Calculated properties

When CaGa4O7 [C2/c] (+1.5% uniaxial strain along [010]) is calculated with GFN1-xTB (tight binding), the volume is 13 Å³/atom. Measurements on unstrained CaGa4O7 (C2/c) find a volume of 13.36 Å³/atom (diffraction).
When AuInS2 [Pna21] is calculated with DFT (PBEsol), the mean electron mass is 0.38 m_e.
We ran DFT (PBEsol) on rhombohedral intermetallic Ir2Co5 [#166] (+1.5% equibiaxial strain in (0001)) and found that its volume is 12 Å³/atom.
When rhombohedral Ge3Sc2Se3Te3 [#160] (under 1 GPa pressure) is calculated with r2SCAN+rVV10, the lattice constant a is 3.931 Å, the lattice constant c is 63.11 Å, the density is 5.472 g/cm³, the mean distance to the nearest neighbour is 2.708 Å, the shortest distance from Sc to its first shell of neighbours is 2.645 Å and the longest distance from Sc to its first shell of neighbours is 2.965 Å.